At the DFT-PBE level, a sheet of Bi2Sb4Se6Te3 (-1.2% biaxial strain in its plane) shows a theoretical smallest direct gap of 1.107 eV.
According to HSE06@PBE, HfSi₃O₈ [C2/m, No. 12] has a theoretical smallest direct gap of 5.427 eV.
At the DFT-PBEsol level, MgTe₃ [P4̄2₁m, No. 113] (-1% equibiaxial strain in (001)) shows a theoretical smallest direct gap of 0.626 eV.
According to GW (G0W0 from PBE), gallium(III) arsenide (ε_[111] = +1%, uniaxial) has a theoretical smallest direct gap of 0.900 eV. Experimentally, unstrained GaAs (sphalerite, F-43m) has a band gap of 1.43 eV (at Γ).
At the DFT-PBEsol level, InAlCO [P6₃mc, No. 186] shows a theoretical smallest direct gap of 0.280 eV.
According to HSE06@PBE, PbHgSe₂ [P3m1, No. 156] has a theoretical smallest direct gap of 1.289 eV.
According to HSE06@PBE, LiZn₂InS₄ [I4̄2m, No. 121] (at a pressure of 0.5 GPa) has a theoretical smallest direct gap of 3.063 eV.
According to r2SCAN+rVV10, MgTiGeO5 [Amm2] (+2.4% biaxial strain in the (010) plane, other dimensions held) has a theoretical smallest direct gap of 3.246 eV.
At the rSCAN level, alpha-quartz silicon dioxide [P3₂21, No. 154] shows a theoretical smallest direct gap of 6.753 eV. As measured, SiO2 (P42/mnm) has an optical gap of 8.75 eV (single crystal, 290 K, optical absorption threshold).
At the PBE+D3 level, Al₄Se₃S [P3m1, No. 156] shows a theoretical smallest direct gap of 2.120 eV.
According to DFT-PBE, PZT 50/50 [Pmm2, No. 25] (-0.75% equibiaxial strain in (100)) has a theoretical smallest direct gap of 2.596 eV.
According to HSE06@PBE, In₇Te₁₀ [R32, No. 155] has a theoretical smallest direct gap of 1.674 eV.
According to HSE06@PBE, gamma-P3N5 [Imm2] (-3.6% uniaxial strain along [001]) has a theoretical smallest direct gap of 4.729 eV.
According to SCAN, a sheet of MoSSe (biaxially strained in plane by -1.5%) has a theoretical smallest direct gap of 1.770 eV.
According to DFT-PBE, ZrHf₃O₈ [P4̄m2, No. 115] (in the ZrTi₃O₈ lattice) has a theoretical smallest direct gap of 4.379 eV.
At the DFT-HSE06 level, caesium hafnium iodide [Fm3̄m, No. 225] shows a theoretical smallest direct gap of 3.034 eV.